| crystal | space group | measured | functional | result |
|---|---|---|---|---|
| Ti2FeAlO6 | Pmm2 | - | vdW-DF-C09 | electronic DOS in a window of about ±0.2 eV centered on the Fermi energy 0.567 states/eV per atom; spin polarisation near the Fermi level 11.99 % |
| I3PbRb | Pnma, no. 62 | a = 10.259, b = 4.768, c = 17.358 Å (orthorhombic NH4CdCl3 type (delta), 300 K, Pnma setting, neutron powder diffraction, on the paper's own axes) | GGA-PBEsol | lattice constant a 10.28 angstrom; cell length b 4.726 angstrom; unit-cell parameter c 17.23 angstrom; volumetric mass density 5.346 g/cm3; average nearest-neighbor distance ⟨dNN⟩ 3.273 angstrom |